First-principles data

Compound, Symmetry, System, Theory, Remark, Result, experiment
In₂AlSb₃ (indium aluminum antimonide), P3m1, "Cd-for-Al substitution, 1 in 4", LDA, doubtful: it includes the strain energy of another functional's geometry, energy of substitution 0.60 eV, -
In₅GaAl₂P₆Sb₂, Fmm2, -, LDA, doubtful: it includes the strain energy of another functional's geometry, enthalpy of mixing ΔH_mix from the Pmm2 end members Ga₃AlP₃Sb and In₃AlP₃Sb 1.449 meV atom⁻¹, -
NaYS₂ (sodium yttrium sulfide), R-3m, "neutral Y vacancy defect, 28-atom cell", r²SCAN, -, average outward movement of the atoms coordinating the defect site 0.058 Å; largest host-atom relaxation distance 0.105 Å, -
ordered In₀.₅Al₀.₅Sb, Pmn2₁, "neutral In-on-Al antisite defect, 32-atom cell, from the pure elements", PBEsol, -, energy of formation 0.08 eV, -
ordered PdGe₀.₂₅Si₀.₇₅, Pm, -, PET-MAD-S 1.6 (machine-learned potential), -, elastic-constant Debye temperature TD 370.0 K, -
La₂FeAlO₆ (lanthanum iron aluminum oxide), R-3, "neutral La vacancy defect, 40-atom cell, from the pure elements", LDA, doubtful: it includes the strain energy of another functional's geometry, energy of formation 9.30 eV, -
InP (indium phosphide), -, "(110) slab, about 8 Å thick, with N for the outermost P", PBEsol, -, CBM depth below vacuum 4.66 eV, -
Fe₃Ni₂ intermetallic, C2/m, "(100)-oriented surface, 17.4 Å film", PET-OMat-S (machine-learned potential), -, specific surface energy 2.18 J m⁻², -
rock-salt ZnO, Fm-3m, -, PBE, -, calculated bandgap 0.94 eV, "ZnO (wurtzite, P63mc): band gap = 3.37 eV"
brookite TiO₂ (010) surface, Pbca, 13.9 Å film, Buckingham (force field), -, specific surface energy 2.18 J m⁻², "TiO2 (brookite, Pbca): mean surface energy = 1 J/m² (calorimetry)"
ZrS₂ (zirconium sulfide), P-3m1, "2D form, 2 layers", LDA, -, CBM depth below vacuum 5.61 eV, -
β-Ga2O3, C2/m, "(100) surface, 6.1 Å film", HSE06@PBE, -, calculated bandgap 3.69 eV, "bulk Ga2O3 (β, C2/m): optical gap = 4.7 eV (single crystal, (100) face, UV transmission)"
HfZrN2, P-6m2, "(11-20) surface, 7.9 Å film", PBEsol, -, D(E) averaged from about 0.2 eV below to about 0.2 eV above EF 0.542 states/eV per atom, -
InGaAlSb₃ (indium gallium aluminum antimonide), P3m1, "(11-20)-oriented surface, 6.6 Å film", HSE06, -, CBM depth below vacuum 4.54 eV, -
InGaPSb, P3m1, "(11-20) surface, 8.4 Å film", HSE06+D3(BJ), -, CBM depth below vacuum 3.61 eV, -
K₂TaNbO₆ (potassium tantalum niobium oxide), Pmm2, "Zr-for-Ta substitution, 1 in 4", PBE, -, energy of substitution 0.79 eV, -
ordered ZnS₀.₅Se₀.₅, P3m1, -, HSE06@PBE, -, calculated smallest direct gap 2.626 eV, -
ordered Ge₀.₅Si₀.₅O₂ (100) surface, P2₁, 13.2 Å film, HSE06@PBE, -, ionization potential (IP) 8.23 eV, -
MoSTe, -, 2D form, r²SCAN+rVV10, doubtful, ionization potential (IP) 6.09 eV, -
TiRuNiGa intermetallic, P4mm, "(110)-oriented surface, 4.3 Å film", PW91, -, D(E) averaged from about 0.2 eV below to about 0.2 eV above EF 0.745 states/eV per atom, -
Al₃PAs₂, Imm2, "Te-for-P substitution, 1 in 5", LDA, -, a 3.964 Å; b-axis lattice constant 11.91 Å; cell parameter along the c axis 5.589 Å; average nearest-neighbor distance at the 4-coordinate dopant site 2.664 Å; volumetric strain based on volume per atom 1.893 %, -
Co₂PtPdSi₄ (cobalt platinum palladium silicide), Pm, -, PBE, -, D(E) averaged from about 0.4 eV below to about 0.4 eV above EF 0.275 states/eV per atom, -
zinc-blende BP, F-43m, "(110) surface, 7.9 Å film", HSE06, -, calculated bandgap 1.34 eV, bulk BP (F-43m): band gap = 2.0 eV (300 K)
delta-Ni₂Al₃ (0001) surface, -, 9.8 Å film, PBE, -, D(E) averaged from about 0.2 eV below to about 0.2 eV above EF 0.253 states/eV per atom, -